formula	symmetry	system	functional	remark	result	measured
Ga4NP3	#156	-	PET-OMAD-S (machine-learned potential)	-	atomic volume 17.8 Å³ per atom	-
CoGaAl2	#63	-	MACE-MPA-0 (machine-learned potential)	-	bulk modulus 120 GPa	-
Li7Ni3	#12	-	N12	-	density of electronic states g(E) within roughly 0.2 eV on either side of the Fermi level 0.513 states/eV per atom	-
Ti2AlN	P63/mmc	+1.5% biaxial strain in the (11-20) plane, other dimensions held	MACE-MPA-0 (machine-learned potential)	-	strain energy 7.228 meV atom⁻¹; average in-plane stress (tensile positive) 5.544 GPa	-
TiRhAgSn	F-43m	-	HSE06	without LO-TO splitting	highest Γ-point phonon frequency 195 cm⁻¹	-
triclinic copper(II) tungstate	#2	-	MACE-MPA-0 (machine-learned potential)	-	atomic volume 11.9 Å³ per atom	volume = 11.02 Å³/atom (diffraction)
In2ZnTe2	#11	-	HSE06	-	density of electronic states g(E) within roughly 0.2 eV on either side of the Fermi level 0.243 states/eV per atom	-
MgTi2O4	#63	-	PBEsol	-	calculated band gap 0.00 eV	-
ZrPd2PtSi4	#6	-	r²SCAN	-	density of electronic states g(E) within roughly 0.2 eV on either side of the Fermi level 0.379 states/eV per atom	-
Mg4Ta2Ni3Pd3	#123	-	PBEsol+DMFT	-	largest screened d-shell local moment in the paramagnetic phase 0.075 μ_B; maximum equal-time d-shell moment 0.990 μ_B; m*/m_band 1.113	-
NiAs-type magnesium telluride	-	-	LDA (VWN)	-	electron effective mass 0.28 mₑ	-
ScCu2Zn	#225	-	PBEsol	-	density 6.952 g/cc; average distance from each atom to its closest neighbor 2.641 Å; length of lattice vector a 6.099 Å; ⟨d⟩ from the Cu site to its 8 NNs 2.641 Å	-